Simulation summary

We ran r2SCAN+rVV10 on KTi4O3N2 (#187) and found that its atomic volume is 10.5 Å^3/atom. We ran r2SCAN on YFe11Si (#129) and found that its atomic volume is 13.3 Å^3/atom. We ran r2SCAN on Ba7CuAl17Se32 (#1) and found that its atomic volume is 28.7 Å^3/atom. When CsTh5Rh16Ge10As4 (#123) is calculated with r2SCAN, the atomic volume is 18.5 Å^3/atom. We ran HSE06 on In2AlBAs4 (I-4) and found that its atomic volume is 22.5 Å^3/atom. When Nb2Sb3S4 (P21/m) is calculated with r2SCAN+D4, the atomic volume is 23.1 Å^3/atom. We ran r2SCAN on Nb2RuMo2Te4 (#83) and found that its atomic volume is 30.9 Å^3/atom. When Y12ScMg45 (R3m) is calculated with r2SCAN, the atomic volume is 24.9 Å^3/atom. When FeSi16C15 (#156) is calculated with r2SCAN, the atomic volume is 10.7 Å^3/atom. We ran r2SCAN on W10Ge10Si9 (P-4) and found that its atomic volume is 15.3 Å^3/atom. When CaWO4 (I41/a) is calculated with HSE06, the atomic volume is 13.2 Å^3/atom. When CaWO4 (I41/a) is measured, the volume is 13.04 Å³/atom (298 K, diffraction). We ran r2SCAN on TaIrB (#62) and found that its atomic volume is 12.5 Å^3/atom.